Computed values

compound & space group & system & lab value & method & result \\
\hline
Cu3Au-type Pt$_3$Pb & - & - & - & DFT (r2SCAN) & modulus of rigidity 47 GPa; Young modulus 129 GPa \\
(010)-oriented MgP$_2$ surface & C2/c & - & - & DFT (r2SCAN) & surface energy γ 0.7 J m-2 \\
(0001)-oriented 2Ha-tantalum diselenide surface & - & - & TaSe2 (P63/mmc): work function = 5.5 eV (film, 4 layers, in-situ ultraviolet photoemission) & optB86b-vdW & WF 5.6 eV \\
(10$\bar{1}$0)-oriented Ta$_2$Mn$_3$Ir surface & P6$_3$/mmc & - & - & DFT (r2SCAN) & WF 4.0 eV \\
Ce3Ni6Si2 & Im-3m & - & - & DFT (PBEsol) & log10(T$_K$ in K) 3.8; P(4f⁰) for Ce (Kondo model) 45 %; binding energy of the bare Ce 4f level relative to the Fermi level 0.80 eV; mean 4f hybridization function Δ(E) between E$_F$ − 3 eV and E$_F$ 210 meV \\
TiNb$_3$O$_6$ & R$\bar{3}$ & neutral O vacancy (V$_{O}$) & - & hybrid DFT (HSE06) & change in total supercell magnetisation on introducing a vacancy 0.00 μB \\
Ca2ZrO4 & Pbam & (111) surface & - & DFT (r2SCAN) & VBM depth below vacuum 5.0 eV \\
NaLiGa2Si4O12 & C2 & - & - & hybrid DFT (HSE06) & calculated lowest direct bandgap 6.70 eV \\